Calculations on HfVPb$_{3}$S$_{10}$ [P3m1, no. 156] with DFT-LDA yield a net magnetic moment μ of 0.07 μB per atom.
With rVV10, we obtain for IrMn [P4/mmm, no. 123] ([110], [001] shear strain component = +2.4%) a net magnetic moment μ of 0.00 μB per atom.
Calculations on MoVTe$_{4}$ [P$\bar{3}$m1, no. 164] with HSE06 hybrid DFT yield a net magnetic moment μ of 0.17 μB per atom.
With HLE17, we obtain for NaMnO2 [P2/c] a net magnetic moment μ of 0.00 μB per atom.
Calculations on EuZnIn [Imm2] (+1.6% biaxial strain in the (001) plane, other dimensions held) with r2SCAN meta-GGA yield a net magnetic moment μ of 2.39 μB per atom. In experiments on unstrained EuZnIn (alloy, Imma), the saturation moment per atom is 2.333 μB (in a saturating field, 5 K, magnetisation).
With MS1, we obtain for Cs$_{2}$NiF$_{5}$ [P4/mmm, no. 123] a net magnetic moment μ of 0.00 μB per atom.
With AM05, we obtain for TiAlCo$_{2}$ [P4/mmm, no. 123] a net magnetic moment μ of 0.10 μB per atom. As measured, TiAlCo2 (Heusler) has a saturation moment per atom of 0.185 μB.
With r2SCAN meta-GGA, we obtain for IrMn$_{7}$ [Fm$\bar{3}$m, no. 225] (+1% strain applied along the [001] axis) a net magnetic moment μ of 3.47 μB per atom.
With HSE06 hybrid DFT, we obtain for In$_{2}$RuAlO$_{6}$ [R$\bar{3}$, no. 148] a net magnetic moment μ of 0.10 μB per atom.
Calculations on Nb$_{2}$CrMn$_{3}$Ru$_{6}$ [C2/m, no. 12] with HISS yield a net magnetic moment μ of 1.15 μB per atom.
With r2SCAN meta-GGA, we obtain for BeMnS$_{2}$ [I$\bar{4}$2d, no. 122] (at p = 1.5 GPa) a net magnetic moment μ of 0.00 μB per atom.
Calculations on FePd2Pt5 [I4/mmm] (at 1.5 GPa) with DFT (PBEsol) yield a net magnetic moment μ of 0.62 μB per atom.